Computed values

GLLB-SC run on tetragonal SrTiO3, -3% biaxial strain in the (001) plane, other dimensions held finished: electron band mass = 0.81 m₀; vs measured: unstrained SrTiO3 (I4/mcm): electron mass 1.5 m_e (single crystal, quantum oscillations)